r²SCAN+D3(BJ)-ATM gives Ca3WO6 [P21/c] (+2.4% biaxial strain in the (100) plane) a theoretical energy band gap of 3.62 eV. When unstrained Ca3WO6 (P21/c) is measured, the band gap is 3.6 eV (powder, diffuse reflectance). DFT-r2SCAN predicts that BSi$_2$P [I$\bar{4}$2d, #122] (pressurized to 4 GPa) has a theoretical energy band gap of 0.49 eV. DFT-HSE06 predicts that stannite copper cadmium germanium selenide (under uniaxial strain of +1.6% in the [100] direction, other dimensions fixed) has a theoretical energy band gap of 0.81 eV. In the lab, unstrained Cu2CdGeSe4 (tetragonal stannite, I-42m) shows a band gap of 1.2 eV (single crystal, 300 K, optical absorption). DFT-r2SCAN predicts that calcium nitride chloride [P6$_3$/mmc, #194] has a theoretical energy band gap of 2.82 eV. DFT-PBEsol gives NbMoS$_3$Se [P3m1, #156] a theoretical energy band gap of 0.00 eV. DFT-HSE06 predicts that the rhodium palladium silicide Rh$_2$PdSi$_2$ [P4/mbm, #127] has a theoretical energy band gap of 0.00 eV. DFT-HSE06 predicts that the vanadium lead bromide VPb$_2$Br$_6$ [C2/m, #12] (remark: doubtful: the step to a band edge, which was taken from another method's bands, may not hold here) has a theoretical energy band gap of 2.88 eV. DFT-HSE06 predicts that potassium lutetium sulfide [P$\bar{3}$m1, #164] has a theoretical energy band gap of 3.46 eV. Measurements on KLuS2 (R-3m) find an optical gap of 4.03 eV (at room temperature, by photoluminescence excitation, on Eu-doped single-crystalline platelets). DD-r²SCANH gives Na2TeCl4I2 [I4/m] a theoretical energy band gap of 1.87 eV. r²SCAN+rVV10 gives InGaSbAs [Pm, #6] a theoretical energy band gap of 0.00 eV. r²SCAN+D4 gives Ba$_3$CaSbTe$_2$Cl [Immm, #71] a theoretical energy band gap of 0.92 eV. DFT-HSE06 gives Cd3SeTe2 [Immm] a theoretical energy band gap of 0.00 eV.